First-principles data

| Compound | Symmetry | Case | Theory | Remark | Result | observed |
|---|---|---|---|---|---|---|
| cubic AlN | F-43m | (110) surface | r2SCAN+rVV10 | - | ionization potential (IP) 5.8 eV | AlN (P63mc): ionisation energy = 9.5 eV (air-exposed epitaxial film, unchanged after sputter and anneal, synchrotron ARUPS) |
| MgRh3 | Imm2 | - | r²SCAN | - | theoretical density 9.79 g/cm3; formation energy ΔE_cp relative to the most competing phases -11 meV/atom; cohesive energy 4.77 eV atom⁻¹; density of states at the Fermi level 0.60 per eV per atom | - |
| Mg2NiTi5N8 | R-3m | - | r²SCAN | - | magnetic moment 0.0 μ_B/atom | - |
| Na5SiP3 | P21/c | - | HSE | - | magnetic moment 0.0 μ_B/atom | - |
| CuV8O20 | C2 | - | r²SCAN | the magnetic order is undecided | site magnetic moment (max.) 0.25 Bohr magnetons; μ_0M_s 0.03 T; absolute value of the spin polarization at E_F 80 %; FM stabilisation energy against the most favourable competing order -1 meV per magnetic atom | - |
| Sc2CrMoN4 | C2 | - | r²SCAN | - | theoretical density 5.87 g/cm3; formation energy ΔE_cp relative to the most competing phases 56 meV/atom; cohesive energy 5.94 eV atom⁻¹ | - |
| HfMn4 | I4/m | - | r²SCAN | - | magnetic moment 0.0 μ_B/atom | - |
| Cs8AuTl3In5Ga3 | R3c | - | r2SCAN+rVV10 | - | modulus of rigidity 8 GPa; E-modulus 21 GPa | - |
| AuAlWO6 | C2 | spin-unpolarized | r²SCAN | - | theoretical density 8.09 g/cm3; cohesive energy 5.42 eV atom⁻¹ | - |
| BC3N | R3m | - | r²SCAN | - | theoretical density 2.19 g/cm3; formation energy ΔE_cp relative to the most competing phases 4 meV/atom; cohesive energy 7.31 eV atom⁻¹; density of states at the Fermi level 0.00 per eV per atom | - |
| ScTeI7 | P21/c | - | r2SCAN+rVV10 | - | volume per atom 40 A^3/atom | - |
| TiO(NO3)2 | I-4 | - | r2SCAN+rVV10 | - | volume per atom 16 A^3/atom | - |
| FePdPt | P3m1 | - | r²SCAN | the magnetic order is undecided | magnetic moment 0.0 μ_B/atom | - |
| Cs2HgSnO4 | I-4 | - | derived from G₀W₀@HSE06 | - | one-shot GW bandgap correction ΔE_g on top of HSE06 0.94 eV | - |
| CuFeO2 | Amm2 | - | r2SCAN+U | - | volume per atom 10 A^3/atom | CuFeO2 (R-3m): volume = 11.41 Å³/atom (diffraction) |
| SrCaFeNbO6 | C2/c | - | HSE | - | mean AM spin splitting at the HSE06 level 0.099 eV | - |
| CoBi3 | P2/c | spin-unpolarized | r2SCAN+rVV10 | - | ΔE_f 0.3 eV atom⁻¹ | - |
| ordered Ge0.75Si0.25O2 | C2/m | - | G₀W₀@r2SCAN | - | calculated difference between the direct and fundamental G0W0 band gaps without excitonic effects 0.00 eV | - |
| As4Te4 | P21/c | (001) surface | r2SCAN+rVV10 | - | surface energy σ 0.2 J/m2 | - |
| Mn2FeN2 | I4/mmm | (001) surface | r²SCAN | - | vacuum work function 3.3 eV | - |
| ZrNb3Fe8 | P-3m1 | (0001) surface | r²SCAN | - | surface energy σ 2.4 J/m2 | - |
| ordered Ba1.5Sr0.5TiReO6 | Pn-3m | (100) surface | r²SCAN | - | surface energy σ 1.3 J/m2 | - |
| Cr2GaC | R-3m | - | r²SCAN | - | site magnetic moment (max.) 1.88 Bohr magnetons; μ_0M_s 0.00 T; absolute value of the spin polarization at E_F 0.00 %; FM stabilisation energy against the most favourable competing order -91 meV per magnetic atom | - |
| FePTe | P21/c | - | r²SCAN | - | calculated energy band gap 1.0 eV | - |